double perovskite MnNiSm<sub>2</sub>O<sub>6</sub>
functional: r2SCAN+U
remark: 4f levels left out
computed electronic band gap: 2.02 eV
expt.: MnNiSm2O6 (P21/c): band gap 1.2 eV (nanostructure, UV-visible)

orthorhombic Mo<sub>7</sub>S<sub>13</sub> [Pmn2<sub>1</sub>]
functional: r2SCAN+D4
G: 31 GPa
elastic modulus (E): 76 GPa

triclinic CuTiO<sub>3</sub> (copper(II) titanate) [P-1]
functional: r2SCAN+U
largest local moment: 0.66 μB
saturation magnetic polarisation J<sub>s</sub>: 0.00 T
magnetic energy difference ΔE = E<sub>other</sub> − E<sub>FM</sub> (lowest-energy other order): -10 meV per magnetic atom

Pd3AsS5 [P21/c]
functional: r²SCAN
volume: 21.8 Å^3/atom

trigonal Mg<sub>4</sub>Sb<sub>2</sub>O<sub>9</sub> [P-3c1], carriers: electrons
functional: HSE06
minimum direct CB1–CB2 splitting near the CBM (HSE06, up to 5 eV): 0.64 eV

orthorhombic OsRuSi<sub>4</sub> [Cmce], start: r²SCAN
functional: GW (G0W0 from r2SCAN)
computed electronic band gap: 1.14 eV

PbY2O5 [Pnma]
functional: r²SCAN
magnetic moment: 0.00 μB per atom

tetragonal BeZnCd<sub>2</sub>Se<sub>4</sub> [I-4]
functional: r²SCAN
ρ: 5.36 g/cm3
energy relative to competing phases: 19 meV atom⁻¹
cohesive energy (E<sub>coh</sub>): 3.00 eV per atom